With MACE-MPA-0 (machine-learned potential), we obtain for Ca2TiSnO6 (Pmm2) a V/N of 13 Å³ per atom.
Calculations on CdAlS2Cl (P2/m) with LDA yield a conduction-band effective mass of 0.24 m_e.
With PET-MAD-S 1.6 (machine-learned potential), we obtain for Nb3WNi4Si4 (Pm) (ε_biax = -1.6% in the (001) plane) a strain energy of 7.730 meV atom⁻¹ and an average in-plane normal stress (+ tensile, − compressive) of -6.043 GPa.
Calculations on FeB-type HfSi (ε_biax = -3% in the (001) plane) with GGA-PBE yield a largest Si–ligand distance in the first coordination shell of 2.874 Å and an out-of-plane strain normal to (001) of 1.680 %.
With PET-OMAD-S (machine-learned potential), we obtain for In3P2As (Cm) (ordering with Cm symmetry, 44% of pairs unlike) a V/N of 26 Å³ per atom.
Calculations on Li2FeO3 (Cmc2_1) (ε_biax = +1% in the (100) plane) with GGA-PBEsol yield a lattice parameter a of 8.936 Å, a length of lattice vector b of 5.655 Å, a unit cell dimension c of 5.078 Å, a mass density of 3.047 g/cm³, a mean nearest-neighbor separation of 1.816 Å and a minimum first-shell distance around Li of 1.958 Å.
In the lab, BN (P63mc) shows a Debye temperature of 1460 K (w-BN (wurtzite)). Calculations on w-BN (P63mc) with LDA yield a θD from elastic constants of 1936 K.
With optB88-vdW, we obtain for CaPbTe2 (P4/mmm) (ε_biax = +0.8% in the (001) plane) a V/N of 35 Å³ per atom.
Calculations on InGaAlAs3 (P3m1) with GGA-PBEsol yield a V/N of 24 Å³ per atom.
With revPBE+D3(BJ), we obtain for BaPbO2 (Pma2) a calculated min. direct gap of 1.696 eV.
Calculations on MnRu2Co (P3m1) with GGA-PBE yield a DOS within ~0.2 eV of EF of 1.181 states/eV per atom, a mean magnitude of the group velocity on the Fermi surface of 3.298 10⁵ m/s, a spin polarisation near the Fermi level of 7.37 % and a largest atomic spin magnetic moment of 0.615 μ_B.
With PBEsol+U, we obtain for PbZn5S6 (P3m1) a directionally averaged hole effective mass (harmonic mean) of 0.598 m_e.
Calculations on ZnAl2GeO6 (P-3m1) with PBE+D3(BJ) yield a formation energy from the elements of -2.2 eV per atom.
Calculations on Ag3Cu2In (P-6m2) with GGA-PBE yield a formation energy from the elements of 0.1 eV per atom.
With PET-OMat-S (machine-learned potential), we obtain for Ag4Cu3In3 (Amm2) (at 5 GPa) a V/N of 17 Å³ per atom.
Calculations on ordered YGaAl0.5In0.5N3 (P1) with GGA-PBE yield a calculated min. direct gap of 2.502 eV.
As measured, unstrained CdSe0.2Te0.8 (alloy, F-43m) has a band gap of 1.43 eV (photoluminescence). With GGA-PBEsol, we obtain for ordered CdSe0.2Te0.8 (R3m) (ε_biax = +0.8% in the (0001) plane) a calculated min. direct gap of 0.367 eV.
Calculations on A15 Nb3Pt (ε_biax = -1% in the (001) plane) with GGA-PBEsol yield a DOS within ~0.2 eV of EF of 1.190 states/eV per atom, a strain energy of 5.116 meV atom⁻¹ and an average in-plane normal stress (+ tensile, − compressive) of -4.874 GPa.
Calculations on ordered SrHf0.5Ti0.5O3 (Pmm2) with LAK yield a conduction-band effective mass of 1.41 m_e.
With GGA-PBE, we obtain for Ag3Cu3N2 (P-4m2) ([110] axis strained uniaxially by -1.5%) a strain averaged over the two transverse directions of 0.630 %.
With PBE+D3(BJ), we obtain for WReS3Se (P3m1) a magnetic moment per atom of 0.1 μB per atom.
When unstrained W0.5Mo0.5S2 (alloy, P63/mmc) is measured, the smallest direct gap is 1.86 eV (300 K, A exciton transition energy, exciton binding not added). With PBE+D3(BJ), we obtain for ordered W0.5Mo0.5S2 (P-6m2) (ε_biax = -1% in the (0001) plane) a calculated min. direct gap of 1.666 eV.
Calculations on Cr2VAs2I2 (C2/m) (ε_biax = -2% in the (001) plane) with GGA-PBEsol (remark: doubtful: the run may have ended in a false, metastable or unconverged electronic or spin state) yield a unit cell dimension c of 6.727 Å, a mass density of 6.212 g/cm³, a mean nearest-neighbor separation of 2.526 Å, a minimum first-shell distance around As of 2.429 Å and a largest As–ligand distance in the first coordination shell of 2.497 Å.
Calculations on ordered Ge2.5Si0.5N4 (I-4) (ε_biax = -1.2% in the (001) plane) with LDA (remark: doubtful) yield a directionally averaged hole effective mass (harmonic mean) of 1.408 m_e.
Calculations on SnSi11 (C222) (ε_biax = +1.5% in the (001) plane) with GGA-PBEsol yield a V/N of 16 Å³ per atom.
Calculations on LiAg3 (Pm-3m) with LDA (remark: without LO-TO splitting) yield a highest Γ-point phonon frequency of 346 cm-1.
With SevenNet-0 (machine-learned potential), we obtain for K2Ge2Si2O7 (P-3m1) a lowest ω_opt(Γ) (< 0 if imaginary) of 57.60 cm-1.
With GGA-PBE, we obtain for La5CoSb3 (P6_3/mcm) a formation energy from the elements of -0.9 eV per atom.
With GFN1-xTB (tight binding), we obtain for ordered Si0.5Ge0.5 (I-4m2) an elastic stiffness c33 of 117.3 GPa and an elastic stiffness c44 of 48.03 GPa.
Calculations on ordered BaZr0.5Ti0.5O3 (Fm-3m) ([110] axis strained uniaxially by -0.5%) with rev-vdW-DF2 (remark: doubtful) yield a directionally averaged hole effective mass (harmonic mean) of 1.144 m_e.
With GGA-PBE, we obtain for MnCuHg2 (P4/mmm) (remark: doubtful) a mean magnitude of the group velocity on the Fermi surface of 4.966 10⁵ m/s.
With GGA-PBE, we obtain for ordered Cd0.5Zn0.5S (P-4m2) (uniaxially strained by -4.5% along [100], zero transverse strain) a mean nearest-neighbor separation of 2.383 Å, a minimum first-shell distance around Zn of 2.332 Å and a largest Zn–ligand distance in the first coordination shell of 2.353 Å.